DFT results

| formula | space group | case | functional | remark | result | experiment |
|---|---|---|---|---|---|---|
| PtS₂ | R3̄m | two-dimensional crystal, 1 layer | r2SCAN+D3(BJ) | - | calculated VBM–CBM gap 2.06 eV | PtS2 (1T layered, P-3m1): band gap 1.03 eV (few layers, film, 3.8 nm, 77 K, STS) |
| CoNi₇Ge₄ | Pm | - | PBEsol | - | DOS within ~0.4 eV of E_F 0.502 states/eV per atom | - |
| AgBSe₂ | P1̄ | two-dimensional crystal, 1 layer | HSE06+D3 | - | mean nearest-neighbor separation 2.079 Å; vertical height h between the lowest and highest atoms 3.221 Å; unit-cell edge length a 4.508 Å; unit cell dimension b 7.296 Å | - |
| 2H-WS₂ | P6₃/mmc | carbon incorporated on the sulfur sublattice, 1 in 16 | PBE0-1/3 | doubtful | calculated largest E_g near the Fermi energy 1.634 eV; calculated energy of the lowest unoccupied state relative to the highest occupied state 1.634 eV | undoped WS2 (P63/mmc): band gap 1.35 eV (indirect, bulk) |
| Pt₂AuZn₇ | P3m1 | (112̄0) facet, 6.4 Å film | vdW-DF3-opt1 | doubtful: it includes the strain energy of another functional's geometry | surface energy per unit area 1.05 J/m^2 | - |
| Sc6Ga2O | Fm-3m | neutral Sc vacancy, 36-atom cell | PBEsol | - | DOS within ~0.4 eV of E_F 0.927 states/eV per atom | - |
| Be₃CdZn₃S₇ | R3m | - | B1WC | - | calculated largest E_g near the Fermi energy 2.930 eV; calculated energy of the lowest unoccupied state relative to the highest occupied state 2.930 eV | - |
| RhPdCuAl | F4̄3m | neutral rhodium-on-palladium antisite, 32-atom cell | r2SCAN+SOC | - | DOS within ~0.4 eV of E_F 0.455 states/eV per atom | - |
| In3Ga2As2Sb3 | R3m | (11-20) surface, 6.6 Å film | HISS | - | electron affinity χ 4.39 eV | - |
| WTi₅C₄Si₂ | P3m1 | - | r2SCAN+SOC | - | DOS within ~0.4 eV of E_F 0.294 states/eV per atom | - |
| RbNaCuAs | P2₁/m | - | TASK | - | hole conductivity effective mass (directional harmonic mean) 0.604 mₑ | - |
| Pb₅Sn₃S₈ | Pmm2 | - | SCAN | - | calculated VBM–CBM gap 0.16 eV | - |